Formula	Symmetry	Case	experimental value	Functional	Remark	net magnetization [μB/atom]
PrBi2O4I	P4/mmm, #123	at 4 GPa	-	PBE+U	-	0.25
Fe2MnPd2Ni3	Pmm2	-	-	DFT (PBE)	not the ground state	1.55
AgRh3Fe2O8	R3m, #160	-	-	PBE+U	-	0.00
europium digermanide	P6/mmm, #191	-	-	r2SCAN meta-GGA	-	2.31
VNbO4	Cmmm, #65	spins alternating (110) planes	-	PBE+U	-	0.00
MgMnGe2N4	Cm, #8	-	-	DFT-LDA	-	0.61
VCr2AlO6	R3	+2% biaxial strain in the (0001) plane, other dimensions held	-	DFT (PBE)	not the ground state	0.80
L12-ordered Fe3Pd	-	at 3 GPa, started as Pm-3m	-	DFT (PBE)	-	2.10
Mg2NiAs2O8	P2_1/c, #14	-	-	r2SCAN meta-GGA	-	0.00
Mn3AlC	Pm-3m	-0.8% uniaxial strain along [110]	Mn3AlC (Pm-3m): net moment = 0.72 μB/atom (extrapolated to 0 K, from the saturation magnetisation, on an induction-melted alloy)	DFT (PBE)	-	0.78
Cu2MnGaTe4	I-4, #82	+1.6% biaxial strain in the (001) plane, other dimensions held	-	DFT (PBEsol)	-	0.50
Sr2FeCuO6	Fm-3m, #225	+2.4% uniaxial strain along [111], other dimensions held	-	DFT (PBEsol)	-	0.36
MnCo3	P-6m2, #187	-	Co0.75Mn0.25 (alloy, Fm-3m): saturation moment per atom = 0.5 μB (magnetisation)	DFT (PBE)	doubtful	0.65
lanthanum cobalt manganese oxide	Fm-3m, #225	-	La2CoMnO6 (P21/c): saturation moment per atom = 0.568 μB (powder, 5 K, vibrating-sample magnetometry at 5 T)	DFT (PBE)	-	0.41
Cu2Co2AsSb	P4mm, #99	+1.5% uniaxial strain along [110], other dimensions held	-	DFT (PBE)	-	0.10
Sr2NbRuO6	I4/m, #87	-	-	vdW-DF	-	0.10
KCu3MnS4	P-43m, #215	-	-	revPBE	-	0.33
Fe4O5	Cmcm, #63	-	-	r2SCAN meta-GGA	-	2.00
CsKRuF6	F-43m, #216	-	-	DFT (PBE)	-	0.22
TiRuO4	P2_1/c, #14	-	-	BLYP	-	0.05
Ca3Co6NiB2	R-3m, #166	-	-	DFT (PBE)	-	0.39
cobalt monoxide	I-4m2, #119	+1.2% shear strain between [110] and [001]	-	DFT (PBE)	-	0.00
WCrFe4	P-3m1, #164	-	-	DFT (PBE)	-	0.39
B2 MnZn	Pm-3m, #221	-	-	MS2	-	0.00
dinickel silicide	Fm-3m, #225	on the lattice of Pd2Si	-	DFT (PBE)	-	0.00
Zr2WVO8	Cmmm, #65	-	-	HSE06 hybrid DFT	-	0.25
CrSe2	P-3m1	-1.5% biaxial strain in the (0001) plane	-	r2SCAN meta-GGA	-	0.76
NdAlGe	I4_1md, #109	+1.2% biaxial strain in the (001) plane	unstrained NdAlGe (tetragonal LaPtSi type, I41md): saturation moment per atom = 0.9367 μB (1.8 K, high-field magnetisation)	DFT-LDA	-	1.17
Pt4GeV	P-6m2, #187	+1.2% biaxial strain in the (0001) plane	-	DFT-LDA	-	0.18
cobalt(II) chromite	F-43m, #216	-2.25% biaxial strain in the (111) plane	unstrained CoCr2O4 (phase not stated): saturation moment per atom = 0.0257 μB (4.2 K, measured at 10 kOe)	SCAN	-	0.86
MnBi2Te4	R-3m, #166	+4.5% uniaxial strain along [11-20], other dimensions held	-	PBE+D3(BJ)	not the ground state	0.71
CoAgAl2	P4/mmm, #123	-2.4% biaxial strain in the (001) plane	-	DFT (PBEsol)	-	0.10